crystal  symmetry  system  theory  remark  result  measured
ReVS3Se  P3m1  -  DFT-LDA  -  density of states within about 0.2 eV of the Fermi level 0.663 states/eV per atom  -
MgZn3O4  Cmmm  -3.6% uniaxial strain along [100], other dimensions held  r²SCAN  -  theoretical smallest direct gap 2.192 eV  MgZn3O4 (alloy, P63mc): band gap = 3.83 eV (film, optical absorption)
Ru3RhSn8  No. 89  biaxially strained by +1% in the (100) plane  HSEsol+SOC  -  density of states within about 0.4 eV of the Fermi level 0.397 states/eV per atom; energy relative to the unstrained cell 3.132 meV/atom; mean in-plane stress, positive in tension 2.603 GPa  -
BiSnSbTe4  No. 160  -  r2SCAN+rVV10  -  theoretical smallest direct gap 0.522 eV  -
Ca2La2Ru  No. 123  -  GGA-PBEsol  -  elastic constant C33 57.88 GPa; elastic constant C44 13.52 GPa; Drude plasma energy (mean over directions) 2.762 eV; Drude plasma energy (in the basal plane) 2.869 eV; resistivity times mean free path, ρλ (mean over directions) 25.57 10⁻¹⁶ Ω m²; resistivity times mean free path, ρλ (in the basal plane) 23.88 10⁻¹⁶ Ω m²  -
FeGeN2  No. 194  -  PET-OMat-S (machine-learned potential)  -  volume 10 Å³/atom  -
monoclinic Ba2BiSbO6  -  +3% axial strain in the [100] direction  HSE  -  theoretical band gap 2.7 eV  -
HfTaNb4N6  No. 187  -  PET-MAD-S 1.6 (machine-learned potential)  without LO-TO splitting  top optical phonon 680 cm-1  -
KO4Cl  No. 121  -  GGA-PBEsol  -  lowest optical phonon at the zone centre (negative if imaginary) 58.05 cm⁻¹  -
Ba3Mg3SbAs2H3  No. 146  -  GGA-PBEsol  -  mean electron mass 0.28 m_e  -
InGaSSe  Pmn21  -  DFT-LDA  -  mean electron mass 0.21 m_e  -
Ta4Mo  C2/m  -  r2SCAN+SOC  -  density of states within about 0.2 eV of the Fermi level 1.035 states/eV per atom  -
YZrPd2Sb2  P-3m1  -  PBEsol+SOC  -  theoretical band gap 0.0 eV  -
Cu2ZnSnS4  No. 82  biaxially strained by +3.6% in the (001) plane  HISS  -  theoretical band gap 2.0 eV  -
Li4CuNI2  No. 71  -  DFT-LDA  -  elastic Debye temperature 259.0 K  -
Ca3SnTe4  No. 221  -  PET-OMAD-S (machine-learned potential)  -  elastic Debye temperature 233.6 K  -
cubic perovskite BaSnO3  -  -  r²SCAN  -  theoretical band gap 1.6 eV  band gap = 2.99 eV (cubic perovskite, single crystal, 300 K, optical absorption)
RbLi2ScSb2  P-3m1  -  SG4  -  energy of formation -0.7 eV/atom  -
Zr2VSi2  P4/mbm  -  GGA-PBEsol  -  density of states within about 0.2 eV of the Fermi level 0.568 states/eV per atom; shear modulus (Hill average) 108.1 GPa; Young's modulus (Hill average) 264.5 GPa; elastic constant C11 283.4 GPa; elastic constant C12 97.75 GPa; elastic constant C13 107.2 GPa  -
Ag2InSnSb2  No. 160  -  r²SCAN  -  density of states within about 0.2 eV of the Fermi level 0.384 states/eV per atom; shear modulus (Hill average) 7.65 GPa; Young's modulus (Hill average) 22.04 GPa; elastic constant C11 75.22 GPa; elastic constant C12 61.73 GPa; elastic constant C13 55.37 GPa  -
otavite (CdCO3)  No. 167  at a pressure of 4.5 GPa  HSE  -  theoretical smallest direct gap 5.505 eV  -
GeNb2SiSb2  No. 115  -  r²SCAN  -  resistivity times mean free path, ρλ (along c) 61.69 10⁻¹⁶ Ω m²  -
CdI2-type SiS2  -  -0.5% axial strain in the [11-20] direction  r2SCAN+D3(BJ)  -  lattice constant a 3.271 Å; lattice constant c 5.843 Å; density 2.837 g/cm³; mean distance to the nearest neighbour 2.294 Å; shortest distance from Si to its first shell of neighbours 2.294 Å; longest distance from Si to its first shell of neighbours 2.302 Å  unstrained SiS2 (orthorhombic, Ibam): density = 2.02 g/cm³
Ti3Ir2AgGaAl2  No. 38  -  HSE  -  density of states within about 0.2 eV of the Fermi level 0.189 states/eV per atom  -